First-principles data

Q: What does HSE06 give for a sheet of PtTaVS6?
A: The highest spin moment of any atom is 1.801 μ_B.

Q: What does PBE+D3(BJ) give for HfZr2TaS8 in P2/m, No. 10?
A: The mean S-site bond distance (CN = 3) is 2.528 Å.

Q: What does LDA give for InNbO4 in P-4m2 (remark: doubtful)?
A: The conduction-band effective mass is 0.68 mₑ.

Q: What does PBE give for WC-type tantalum monocarbide in P-6m2, No. 187?
A: The D_calc is 13.78 g/cc, the average nearest-neighbour interatomic distance is 2.277 Å, the cell parameter a is 3.053 Å, the unit-cell edge length c is 2.882 Å and the mean C-site bond distance (CN = 6) is 2.277 Å.
When TaC (face-centred cubic, Fm-3m) is measured, the density is 14.4 g/cm³ (theoretical density).

Task: estimate the non-SCC DFTB (tight binding) result for w-boron nitride (under biaxial strain of +2% in the (11-20) plane, other dimensions fixed).
Answer: energy relative to the unstrained structure 10.79 meV/atom and average in-plane normal stress (+ tensile, − compressive) 12.83 GPa

Q: What does PBE give for GdLaPt4 in F-43m, No. 216?
A: The total magnetic moment per atom is 1.2 μB per atom.

Task: estimate the revTPSS result for MoPC in Pmm2 (remark: doubtful: it includes the strain energy of another functional's geometry).
Answer: enthalpy of formation 0.6 eV per atom

Q: What does PET-MAD-S 1.6 (machine-learned potential) give for Si4Ge3C in P-43m?
A: The V/N is 18 A^3/atom.

Task: estimate the r²SCAN result for ordered Sr0.5Ca0.5CO3 in Pmc2_1, No. 26 (biaxially strained by +0.75% in the (001) plane).
Answer: conduction-band effective mass 1.04 mₑ

Task: estimate the LDA result for Pb2Zn3P2O2 in I4/mmm, No. 139 (ε_[100] = -2.4%, uniaxial).
Answer: calculated bandgap 0.0 eV

Q: What does LAK give for rutile vanadium dioxide in P4_2/mnm, No. 136?
A: The N(E) within ~0.2 eV of E_F is 0.428 states/eV per atom, the spin polarization P close to the Fermi level is 100 % and the highest spin moment of any atom is 1.121 μ_B.

Task: estimate the r2SCAN+rVV10 result for L10 manganese aluminum.
Answer: V/N 13 A^3/atom

Task: estimate the PBE+D3(BJ) result for ordered TiCl1.5I1.5 in Pm, No. 6 (ε_[010] = +0.75%, uniaxial).
Answer: highest spin moment of any atom 0.104 μ_B, energy relative to the unstrained structure 0.196 meV/atom and uniaxial stress (tension positive) 0.430 GPa

Q: What does HSE06@PBE give for sillimanite (Al2SiO5) in Pnma, No. 62?
A: The calculated bandgap is 7.1 eV.
In the lab, it shows a band gap of 9.1 eV (single crystal, XPS valence edge plus core-level electron energy loss onset).

Task: estimate the GW (G0W0 from PBE) result for ordered Al0.25In0.75P in P-43m, No. 215.
Answer: calculated bandgap 1.8 eV
Experiment gives Al0.25In0.75P (alloy, P63mc) a band gap of 2.05 eV (nanostructure, 300 K, cathodoluminescence).

Q: What does r²SCAN give for ordered W0.25Mo0.75S2 in P-6m2, No. 187?
A: The conduction-band effective mass is 0.59 mₑ.

Task: estimate the SevenNet-0 (machine-learned potential) result for Ca3ZnO4 in Pm-3m, No. 221.
Answer: V/N 13 A^3/atom

Task: estimate the PBE result for Ba3TaTi2O9 in P4/mmm (-1.5% uniaxial strain along [100]).
Answer: unit-cell edge length c 12.36 Å, D_calc 6.844 g/cc, average nearest-neighbour interatomic distance 2.166 Å, smallest first-neighbour distance of oxygen 1.976 Å, first-shell O bond distance (max.) 2.198 Å and average Poisson strain 0.415 %

Task: estimate the PBE+D3(BJ)+U result for NaCuSe in P4/nmm (+2.4% biaxial strain in the (110) plane).
Answer: energy relative to the unstrained structure 4.725 meV/atom and average in-plane normal stress (+ tensile, − compressive) 1.711 GPa

Q: What does PBEsol give for CoPd3 in Pm-3m, No. 221 (under 4 GPa)?
A: The N(E) within ~0.2 eV of E_F is 1.523 states/eV per atom, the ⟨v_F⟩ is 2.606 10⁵ m/s, the spin polarization P close to the Fermi level is -62.83 %, the highest spin moment of any atom is 1.979 μ_B and the enthalpy with the P4/mmm phase taken as zero is -70.36 meV/atom.
In experiments on CoPd3 (alloy, Fm-3m) at ambient pressure, the ordered moment is 2 μB (for Co, neutron diffuse scattering).

Q: What does PBE give for Fe3Si in Fm-3m?
A: The total magnetic moment per atom is 1.3 μB per atom.
Experimentally, Fe3Si (Fm-3m) has a net moment of 1.2 μB/atom (roughly).

Task: estimate the PBEsol result for ordered Ge0.375Si0.625 in Amm2, No. 38 (biaxially strained by +1.5% in the (001) plane).
Answer: V/N 21 A^3/atom

Task: estimate the PBE result for TiNbCo4Al2 in P-4m2 (+1% biaxial strain in the (001) plane).
Answer: energy relative to the unstrained structure 1.886 meV/atom and average in-plane normal stress (+ tensile, − compressive) 2.507 GPa

Task: estimate the PBEsol result for HfTi4V2N7 in R3m (remark: doubtful: it includes the strain energy of another functional's geometry).
Answer: enthalpy of formation -1.7 eV per atom